DFT results

| crystal | space group | case | measured | method | result |
|---|---|---|---|---|---|
| IrBaF6 | R-3m, rhombohedral | - | IrBaF6 (R-3): volume 14.38 Å³/atom (293 K, diffraction) | LDA | cell volume per atom 13 Å^3/atom |
| ScAu4 | I4/m | +2.4% uniaxial strain along [110] | - | SG4 | calculated band-gap energy 0.0 eV |